First-principles data

Ir6AgRh in P4/mmm
functional: PET-OMat-S (machine-learned potential)
volume: 14.8 Å³/atom

Pd4B in R-3m
functional: PBEsol
volume: 13.5 Å³/atom

CsDyO2 in R-3m
functional: r2SCAN
volume: 18.6 Å³/atom

Pd9La2Sr in R-3m, at 8 GPa
functional: PBEsol
volume: 17.7 Å³/atom

zinc germanate in R-3, -1% uniaxial strain along [0001]
functional: rigid-ion Morse (force field)
volume: 13.2 Å³/atom
measured: unstrained Zn2GeO4 (R-3): volume = 13.41 Å³/atom (diffraction)

C4F6 in R-3m, at 4.5 GPa
functional: r2SCAN+D4
volume: 10.8 Å³/atom

Y3ScGa4 in Im-3m
functional: PBEsol
volume: 21.0 Å³/atom

CoIrNb2 in R-3m
functional: HSE06
remark: doubtful: the cell isn't fully relaxed
volume: 15.7 Å³/atom

ordered Ga0.625Al0.375Bi in R3m
functional: r2SCAN
volume: 32.1 Å³/atom

PtTaSi in Pnma, +1.5% biaxial strain in the (001) plane
functional: HSE06
volume: 15.3 Å³/atom

orthorhombic nickel diselenide
functional: r2SCAN
volume: 17.9 Å³/atom
measured: NiSe2 (Pa-3): volume = 17.65 Å³/atom (diffraction)

TaCrMg2N4 in P2/m, +0.75% uniaxial strain along [100]
functional: HSE06
volume: 10.0 Å³/atom

RbScGaF7 in Amm2, -1.2% uniaxial strain along [001]
functional: r2SCAN
volume: 13.4 Å³/atom

GaIn2Se2S in P3m1, at 0.5 GPa
functional: rev-vdW-DF2
volume: 26.6 Å³/atom

bismuth tantalate in Cmc2_1
functional: MACE-MPA-0+D3(BJ) (machine-learned potential)
volume: 13.9 Å³/atom
measured: BiTaO4 (Pnna): volume = 13.72 Å³/atom (diffraction)

Al2Ag2NiRhTi2 in F222
functional: r2SCAN
volume: 15.1 Å³/atom

InMg2SbO6 in R3
functional: optPBE-vdW
volume: 11.6 Å³/atom

ordered Sn0.6Si0.4 in R-3m
functional: MACE-MPA-0 (machine-learned potential)
volume: 28.9 Å³/atom

Mn2LuB6 in Immm
functional: SevenNet-l3i5 (machine-learned potential)
volume: 9.0 Å³/atom

SnPb4Se2Te3 in I4mm
functional: PBEsol
volume: 31.0 Å³/atom

ordered In0.5Al0.5N in C2/m
functional: PBEsol
volume: 10.5 Å³/atom

Ni4MnFe2 in Imm2
functional: PET-OMat-S (machine-learned potential)
volume: 11.0 Å³/atom

CoZn2 in C2/m
functional: PBEsol
remark: doubtful: it relaxed to a cell whose proportions differ from the given one's by over 8%
volume: 12.1 Å³/atom

GaHgZr2 in P4/mmm
functional: PBEsol
volume: 19.2 Å³/atom